| compound | symmetry | system | theory | remark | result | lab value |
|---|---|---|---|---|---|---|
| Ta₈Cr | I4/mmm, no. 139 | - | DFT-PBEsol | - | near-Fermi-level density of states (DOS, window half-width ≈ 0.2 eV) 1.235 states/eV per atom | - |
| Mn13Fe3 | Amm2 | -1.2% biaxial strain in the (100) plane | DFT-PBEsol | doubtful | cell volume per atom 10 A^3/atom | - |
| GeCO₄ | I4̄, no. 82 | - | DFT-r2SCAN | - | second-order elastic constant C33 110.0 GPa; second-order elastic constant C44 52.43 GPa; polycrystalline Poisson's ratio ν (Hill average) 0.245; vL (polycrystal) 5.659 km s⁻¹; polycrystalline shear wave velocity 3.287 km s⁻¹; Debye temperature (elastic) 488.4 K | - |
| CdHgGe₂P₃As | P1, no. 1 | - | DFT-PBEsol | - | theoretical band gap 0.1 eV | - |
| CaAl₂S₄ | I422, no. 97 | uniaxially strained by +0.8% along [100] | DFT-r2SCAN | - | theoretical band gap 4.0 eV | unstrained CaAl2S4 (Fddd): band gap 4.63 eV (single crystal, 300 K, optical energy gap) |
| MnRuCl₆ | C2/m, no. 12 | in the unit cell of MnRuBr₆ | DFT (LDA) | - | net magnetic moment μ 0.8 μB per atom | - |
| Ga₃Al₄N₃As₄ | Imm2, no. 44 | - | DFT-r2SCAN | - | cell volume per atom 17 A^3/atom | - |
| Pt₂Ni₂GeSi₃ | Pm, no. 6 | - | DFT-r2SCAN | - | ΔEf -0.5 eV atom⁻¹ | - |
| TiNbO₄ | I4̄m2, no. 119 | - | DFT-r2SCAN | doubtful: the cells may be in different spin or electronic states, so their differences needn't come from the stated change | near-Fermi-level density of states (DOS, window half-width ≈ 0.2 eV) 0.432 states/eV per atom | - |
| Pb3MgSnSe5 | R3m | - | DFT-r2SCAN | - | cell volume per atom 27 A^3/atom | - |
| Ni₆Pd₂Sn₃Sb | Pmm2, no. 25 | uniaxially strained by +0.5% along [001] | DFT-PBEsol | - | cell volume per atom 16 A^3/atom | - |
| TaPt3Se8 | C2/m | at 8 GPa | r²SCAN+D3(BJ) | - | near-Fermi-level density of states (DOS, window half-width ≈ 0.4 eV) 0.317 states/eV per atom | - |
| SrTiIrGa | F-43m | - | PET-OMAD-S (machine-learned potential) | without LO-TO splitting | maximum zone-center phonon frequency (no LO-TO splitting) 212 cm⁻¹ | - |
| Ta₂Ru | C2/m, no. 12 | uniaxially strained by +2.4% along [100] | PET-OMat-S (machine-learned potential) | - | cell volume per atom 17 A^3/atom | - |
| Ba₂SrIrO₆ | Fm3̄m, no. 225 | - | MS2 | - | maximum site-projected spin moment 1.605 μ_B | - |
| CaMnCl₆ | R3̄, no. 148 | - | DFT-HSE06 | - | bulk modulus B0 21 GPa | - |
| rocksalt InP | - | - | DFT-r2SCAN | - | near-Fermi-level density of states (DOS, window half-width ≈ 0.2 eV) 0.506 states/eV per atom; average Fermi velocity 7.008 10⁵ m/s; shear modulus (VRH average) 42.05 GPa; E_VRH 108.3 GPa; second-order elastic constant C11 165.2 GPa; second-order elastic constant C12 45.42 GPa | InP (F-43m): shear modulus 33 GPa, Young's modulus 86 GPa |
| chalcopyrite AgInS₂ | - | +2.25% biaxial strain parallel to (001) | PET-OMAD-S (machine-learned potential) | - | E(ε) − E(0) 2.975 meV atom⁻¹; mean in-plane stress σ∥ (positive = tensile) 0.857 GPa | - |
| Cd₂HgS₃ | Imm2, no. 44 | - | DFT-HSE06 | - | theoretical band gap 1.5 eV | - |
| CsBe₄As₃ | P4/mmm, no. 123 | uniaxially strained by +3% along [001] | PET-MAD-S 1.6 (machine-learned potential) | - | cell volume per atom 19 A^3/atom | - |
| BaFeCoP₂ | F222, no. 22 | - | BEEF-vdW | doubtful: it includes the strain energy of another functional's geometry | ΔEf -0.8 eV atom⁻¹ | - |
| Pb4S3Se | Amm2 | - | DFT-HSE06 | - | theoretical minimum direct band gap 1.586 eV | - |
| PbTaNbV₂O₁₁ | R3m, no. 160 | - | DFT-r2SCAN | - | unit-cell edge length a 5.566 Å; c-axis length 27.23 Å; D_calc 5.175 g/cm³; average distance from each atom to its closest neighbor 1.808 Å; minimum first-shell coordination distance d_min of Ta 1.930 Å; distance from tantalum to the furthest atom in its first coordination sphere 2.013 Å | - |
| Ag₄HgGe₂O₇ | Cc, no. 9 | - | DFT-PBEsol | doubtful: the gap is so narrow that the bands may be crossed or inverted | theoretical band gap 0.1 eV | - |